Computed values

formula & space group & system & expt. & theory & remark & result \\
\hline
hexagonal ordered W$_{0.5}$Mo$_{0.5}$N & P6$_3$/mmc, #194 & -1.5% biaxial strain in the (0001) plane & - & PBEsol & - & electronic DOS in a window of about ±0.2 eV centered on the Fermi energy 0.323 states/eV per atom; E$_{strain}$ 11.31 meV atom⁻¹; average of the two in-plane principal stresses (tension taken as positive) -12.55 GPa \\
tetragonal ordered Hg$_{0.5}$Zn$_{0.5}$Te & P$\bar{4}$m2, #115 & - & - & LDA & - & volume 30 Å³/atom \\
trigonal ordered CdS$_{0.5}$Se$_{0.5}$ & P3m1, #156 & +3% uniaxial strain along [0001] & - & PBE & - & mean ε$_{trans}$ -0.878 % \\
orthorhombic LiCuInS$_3$ & Imm2, #44 & at 1.5 GPa & - & PBEsol & - & electronic DOS in a window of about ±0.2 eV centered on the Fermi energy 0.369 states/eV per atom \\
trigonal ordered AlSe$_{0.5}$S$_{0.5}$ & P$\bar{3}$m1, #164 & on the lattice of Ga2SeS & - & PBE+D3(BJ) & - & mean nearest-neighbour distance 2.392 angstrom; average distance from the Al site to its 4 nearest neighbors 2.434 angstrom \\
cubic SrTiO$_3$ & - & +2% biaxial strain in the (001) plane & - & PBEsol & - & E$_{strain}$ 10.38 meV atom⁻¹; average of the two in-plane principal stresses (tension taken as positive) 7.029 GPa \\
monoclinic HfVN$_2$F$_2$ & Pm, #6 & - & - & PBEsol & - & magnetic moment 0.2 μB per atom \\
anti-rutile Ti$_2$N & - & +3% uniaxial strain along [100] & - & MACE-MPA-0 (machine-learned potential) & without LO-TO splitting & maximum zone-center phonon frequency (no LO-TO splitting) 553 1/cm \\
monoclinic TaMo$_7$ & C2/m, #12 & - & - & RPBE & - & electronic DOS in a window of about ±0.2 eV centered on the Fermi energy 0.560 states/eV per atom \\
Ag & - & - & longitudinal speed of sound = 3.6 km/s (approximate), transverse speed of sound = 1.61 km/s (polycrystal, 295 K), Debye temperature = 225 K (compiled low-temperature limit) & GFN1-xTB (tight binding) & - & longitudinal wave velocity of the polycrystalline aggregate 3.872 km/s; v$_t$ (polycrystal) 1.513 km/s; Debye temperature from elastic constants 191.7 K \\
TaNbC2 & P-6m2 & at 5 GPa, started as P-6m2 & - & PBE & - & volume 13 Å³/atom \\
orthorhombic ordered In$_{0.75}$Ga$_{0.25}$Te & Cmmm, #65 & - & - & PBEsol & without LO-TO splitting & maximum zone-center phonon frequency (no LO-TO splitting) 129 1/cm \\
NbMoTe4 & Cm & - & - & rev-vdW-DF2 & - & electronic DOS in a window of about ±0.2 eV centered on the Fermi energy 0.622 states/eV per atom \\
orthorhombic BaHgFeAs$_2$ & F222, #22 & - & - & r2SCAN & doubtful & electronic DOS in a window of about ±0.4 eV centered on the Fermi energy 0.475 states/eV per atom \\
rutile TiO2 & P42/mnm & - & volume = 10.41 Å³/atom (diffraction) & rigid-ion Morse (force field) & - & volume 10 Å³/atom \\
trigonal VNbC & P3m1, #156 & - & - & AM05 & - & computed bandgap energy 0.0 eV \\